1. CuPt-ordered InGaSb2 in R3m: DFT-r2SCAN formation energy -0.21 eV/atom
2. BaPbZr2O6 in Amm2, neutral O vacancy (3-fold site), 30-atom cell, from the pure elements: MACE-MPA-0 (machine-learned potential) formation energy 5.11 eV
3. Li3In(110) slab in Fm-3m, 7.0 Å film: SevenNet-l3i5 (machine-learned potential) surface energy 0.51 J/m2
4. InGaAl2P4(010) slab in Cm, 9.8 Å film: DFT-PBEsol calculated band gap 0.96 eV
5. CuAu-ordered AlInAs2 in P-4m2, neutral As vacancy defect (v_As), under +2.4% of biaxial strain in the (001) plane (on the ordered crystal's own axes), 32-atom cell, from the pure elements: DFT-PBEsol formation energy 3.18 eV
6. quartz (SiO2) in P3_221: rSCAN (remark: doubtful) hole mass (harmonic mean over directions) 3.296 m_e
7. GaPO4 in I-4: HSE06@PBE calculated band gap 6.55 eV; vs lab value: GaPO4 (P3121): band gap = 7.1 eV
8. Al2CS(11-20) slab in R-3m, 6.4 Å film: DFT-PBEsol calculated band gap 0.44 eV
9. InAlO3 in R3c, Pb substitutional on In (Pb_In), 1 in 8: SevenNet-0 (machine-learned potential) substitution energy 2.15 eV
10. Sb4SeS5, atomically thin sheet: PBEsol+D3(BJ) calculated band gap 1.13 eV
11. Hf4ZrS10, As substitutional on S (As_S) (site 3 of 3) in a sheet, 5% As: DFT-HSE06 (remark: doubtful: the k-mesh, or the interpolation on it, may be too coarse) net spin moment of the cell 1 μB, largest spin moment on one atom 0.230 μB
12. SnSiO4(010) slab in Cmmm, 6.5 Å film: DFT-r2SCAN ionization energy 7.84 eV
13. PdPtAs4 in P2_1/c: LAK (remark: doubtful: it includes the strain energy of another functional's geometry) energy of mixing from PtAs2 and PdAs2 in the Pa-3 structure 1.247 meV/atom
14. Ta2WSi6, (001)-oriented film, about 13 Å thick ({0001} on the underlying hexagonal axes): revPBE density of states within about 0.2 eV of the Fermi level 0.571 states/eV per atom
15. WMoS3Te in P3m1, As substitutional on Te (As_Te) (next to 3 W), 16.7% As: DFT-PBE (remark: doubtful) net spin moment of the cell 0.009 μB, largest spin moment on one atom 0.002 μB
16. MgZn4SeTe4(100) slab in Imm2, 6.5 Å film: DFT-PBE mean distance to the nearest neighbour 2.603 Å, distance between the film's outermost nuclei 4.834 Å, shortest distance between two atoms 2.447 Å
17. MnCoSi(100) slab in Pnma, 8.4 Å film: DFT (LDA) net magnetic moment 1.18 μB/atom
18. Cu2SO4 in Fddd, neutral S-on-Cu antisite defect (S_Cu), 28-atom cell: HSEsol calculated widest gap near the Fermi level 1.532 eV, calculated gap between filled and empty levels 1.267 eV, net spin moment of the cell 1 μB, largest spin moment on one atom 0.487 μB
19. Pb2CGe in R3m: DFT-PBE density of states within about 0.2 eV of the Fermi level 0.254 states/eV per atom, mean Fermi velocity 5.685 10⁵ m/s
20. Sn2SeTe in R-3m, S substituting for Se, 1 in 7: DFT-PBE calculated gap between filled and empty levels 0.000 eV
21. Hf2TiIrSi4 in Pm, Zr substitutional on Hf (Zr_Hf) (site 1 of 2), 25% Zr: DFT (LDA) density of states within about 0.4 eV of the Fermi level 0.485 states/eV per atom
22. Sr2TiTaO6 in P4/mmm, Sn substitutional on Ti (Sn_Ti), 1 in 4: DFT-r2SCAN substitution energy 5.70 eV
23. In2Al2As2SbP in Pm: DFT-PBE density 4.476 g/cm³, mean distance to the nearest neighbour 2.524 Å, lattice constant a 6.012 Å, lattice constant b 4.251 Å, lattice constant c 8.510 Å, β of the conventional cell 90.31 °
24. Mg4SSeTe2 in Pm: AM05 formation energy -1.02 eV/atom